- LiMn₃S₄F₂ (space group P3̄m1, no. 164), -2% uniaxial deformation along [112̄0]: DFT (r2SCAN) calculated bandgap 0.00 eV
- AsPTe₃ (space group P2/m, no. 10): PET-MAD-S 1.6+D3(BJ) (machine-learned potential) average volume per atom 26.8 Å³/atom
- hexagonal iron germanide (space group P6/mmm, no. 191), -1.2% uniaxial deformation along [11̄00]: DFT (PBEsol) calculated bandgap 0.00 eV; vs experiment: unstrained FeGe (hexagonal kagome (CoSn type), P6/mmm): band gap 0 eV (metallic, no gap)
- ScPd2Zn2 (space group P-3m1): PET-OMAD-S (machine-learned potential) minimum optical phonon frequency ω_min at the Γ point (imaginary modes negative) 95.39 cm-1
- NiSe2 (space group P-3m1): HSE06+D3(BJ) (remark: without LO-TO splitting) highest Γ-point phonon frequency 302 cm-1
- α-B (space group R-3m), +0.75% uniaxial strain along [11-20]: DFT (PBEsol) calculated bandgap 1.39 eV; vs experiment: unstrained B (phase not stated): band gap 1.6 eV
- I₂Br (space group C2, no. 5), +3% strain along the [010] axis, no transverse cell relaxation: r2SCAN+D3(BJ) (remark: without LO-TO splitting) highest Γ-point phonon frequency 166 cm-1
- zinc-blende aluminum nitride, +2% (001) biaxial strain: GW (G₀W₀@PBE) calculated bandgap 4.39 eV; vs experiment: unstrained AlN (zinc blende, F-43m): band gap 5.34 eV (indirect)
- MgZn₅O₆ (space group P3̄m1, no. 164): rigid-ion Morse (force field) isotropic shear modulus μ (Hill approximation) 111.4 GPa, isotropic Young's modulus in the Voigt–Reuss–Hill (VRH) scheme 278.8 GPa, C11 340.0 GPa, C12 113.8 GPa, C13 106.5 GPa, C33 347.3 GPa
- Li3Tl (space group Fm-3m), +1% biaxial strain in the (111) plane: PET-OMAD-S (machine-learned potential) average volume per atom 18.2 Å³/atom; vs experiment: unstrained Li3Tl (Fm-3m): volume 18.55 Å³/atom (diffraction)
- SrRhO₃ (space group Imma, no. 74): DFT (r2SCAN) minimum optical phonon frequency ω_min at the Γ point (imaginary modes negative) 96.44 cm-1
- Sr₆AlFeO₂ (space group Fm3̄m, no. 225), -1% uniaxial deformation along [111]: MACE-MPA-0 (machine-learned potential) (remark: without LO-TO splitting) highest Γ-point phonon frequency 257 cm-1